At the PBE level, RuPd₂Ni₃Si₃ (ruthenium palladium nickel silicide) in Amm2 (remark: doubtful: it includes the strain energy of another functional's geometry) shows a ΔEf of -0.5 eV atom⁻¹.

At the PBEsol level, cadmium metastannate in C2/m (biaxially strained by -2.4% in the (100) plane) shows a longest O bond length in the first coordination shell of 2.365 Å and a perpendicular strain ε⊥ along the (100) normal of 2.091 %.

According to rev-vdW-DF2, Pb2LaNbO6 in Pmm2 has an average volume per atom of 17 A^3/atom.

At the PBE level, intermetallic AuCu₂Sn in Amm2 (biaxially strained by -1% in the (001) plane) shows an electronic density of states near the Fermi level (within about 0.2 eV) of 0.289 states/eV per atom, a strain energy of 0.653 meV atom⁻¹ and an average in-plane stress (tensile positive) of -0.560 GPa.

According to rigid-ion Morse (force field), BaAl₂TiO₆ (barium aluminum titanium oxide) in P4/mmm has an average volume per atom of 11 A^3/atom.

At the PET-OMat-S (machine-learned potential) level, Sc2YAlN4 in Cm shows a lowest ω_opt(Γ) (< 0 if imaginary) of 166.6 1/cm.

According to CHGNet 0.3.0+D3(BJ) (machine-learned potential), Al4Te2SeS in P3m1 (remark: without LO-TO splitting) has a maximum zone-center phonon frequency (no LO-TO splitting) of 420 1/cm.

According to PET-OMAD-S (machine-learned potential), AgAuO (silver gold oxide) in P4/mmm (at a pressure of 2.5 GPa) (remark: without LO-TO splitting) has a maximum zone-center phonon frequency (no LO-TO splitting) of 468 1/cm.

At the PBEsol level, BaMnS₃ (barium manganese sulfide) in P6₃/mmc (ferromagnetic configuration) (remark: doubtful) shows an electronic density of states near the Fermi level (within about 0.2 eV) of 0.176 states/eV per atom and an electron spin polarization in an energy window around EF of -28.25 %.

According to PBE, Mg₇S₃Se₂Te₂ in Imm2 has an electron effective mass m* of 0.22 m_0.

At the r2SCAN level, Hf₂ZrRuN₄ (hafnium zirconium ruthenium nitride) in Pmmm shows an average volume per atom of 11 A^3/atom.

At the PBE level, antifluorite magnesium plumbide (at a pressure of 2 GPa) shows an electronic density of states near the Fermi level (within about 0.2 eV) of 0.090 states/eV per atom.

According to PBEsol, a sheet of Mn2VSbTe5 has a net magnetization of 1.3 μB/atom.

According to r2SCAN, a free-standing 2D crystal of zirconium nitride chloride (remark: without LO-TO splitting) has a maximum zone-center phonon frequency (no LO-TO splitting) of 667 1/cm.

At the PBE level, Ba₂ZrPbO₆ (barium zirconium lead oxide) in Fm3̄m (biaxially strained by -1% in the (001) plane) shows a calculated energy gap of 2.1 eV.

According to PBE+D4, Mg2SiO4 in Pbam (remark: doubtful: it includes the strain energy of another functional's geometry) has a ΔE relative to Pnma of 142.6 meV atom⁻¹.

According to rigid-ion Morse (force field), cuprite (cuprous oxide) (biaxially strained by -0.75% in the (001) plane) has an average volume per atom of 13 A^3/atom. Experimentally, unstrained Cu2O (Pn-3m) has a volume of 12.97 Å³/atom (diffraction).

At the LDA+U level, Sc2Ti2S7 in C2/m shows a direction-averaged hole mass mh (harmonic mean) of 0.508 m_0.

At the PBE+D3(BJ) level, SbVTe4 in P-6m2 shows a crystallographic density Dx of 7.119 g/cm^3, a mean nearest-neighbour (NN) spacing of 2.864 Å, a length of lattice vector a of 3.617 Å, a unit-cell edge length c of 14.06 Å and an average nearest-neighbor distance at the 3-coordinate Te site of 2.864 Å.

At the PET-MAD-S 1.6 (machine-learned potential) level, Sc₂Ta₂GaAs (scandium tantalum gallium arsenide) in F222 (biaxially strained by +0.8% in the (010) plane) shows a strain energy of 1.541 meV atom⁻¹ and an average in-plane stress (tensile positive) of 1.713 GPa.

According to PBEsol, Zr₄GeSb₇ in Pm (biaxially strained by -1.6% in the (001) plane) has an average volume per atom of 22 A^3/atom.

According to PBEsol, HfVTi₂O₈ (hafnium vanadium titanium oxide) in Cmmm (+1.6% strain along [100], no Poisson relaxation) (remark: doubtful) has an electronic density of states near the Fermi level (within about 0.4 eV) of 0.277 states/eV per atom and an electron spin polarization in an energy window around EF of 90.05 %.

According to PET-MAD-S 1.6 (machine-learned potential), WMo₂N₃ (tungsten molybdenum nitride) in P3̄m1 (biaxially strained by +1.6% in the (0001) plane) has an average volume per atom of 10 A^3/atom.

At the MACE-MPA-0 (machine-learned potential) level, tetracobalt nitride in P4̄3m shows an average volume per atom of 11 A^3/atom.

According to GFN1-xTB (tight binding), ordered Zr₀.₂₅Ti₀.₇₅O₂ in Immm (biaxially strained by +1% in the (001) plane) has a calculated energy gap of 1.6 eV.

At the PW91 level, yttrium palladium borocarbide in I4/mmm shows an average volume per atom of 13 A^3/atom.

At the r2SCAN level, Ca₂Mg₂HfScGe₄ in Amm2 shows an electronic density of states near the Fermi level (within about 0.2 eV) of 0.325 states/eV per atom.

At the GFN1-xTB (tight binding) level, Ge₂SiC in Pmm2 shows an electronic density of states near the Fermi level (within about 0.2 eV) of 0.303 states/eV per atom.

At the PBEsol level, Cs2CuScCl6 in P-3m1 (-1.5% biaxial strain in the (11-20) plane, other dimensions held) (remark: doubtful) shows a direction-averaged hole mass mh (harmonic mean) of 5.089 m_0.

According to Stillinger-Weber (force field), wurtzite CdTe in P63mc (+1.6% biaxial strain in the (0001) plane, other dimensions held) has a strain energy of 3.730 meV atom⁻¹ and an average in-plane stress (tensile positive) of 1.047 GPa.

At the PBEsol level, LaGa2 in P6/mmm (-0.5% biaxial strain in the (0001) plane) shows a length of lattice vector a of 4.275 Å, a unit-cell edge length c of 4.383 Å, a crystallographic density Dx of 6.663 g/cm^3, a mean nearest-neighbour (NN) spacing of 2.746 Å, a min. La–1NN distance of 3.301 Å and a longest La bond length in the first coordination shell of 3.301 Å. Experimentally, unstrained LaGa2 (AlB2 type, P6/mmm) has a = 4.32, c = 4.416 Å.

According to LDA, gallium-I (remark: without LO-TO splitting) has a maximum zone-center phonon frequency (no LO-TO splitting) of 246 1/cm. Experimentally, it has a highest zone-centre phonon of 246 cm⁻¹ (Raman scattering).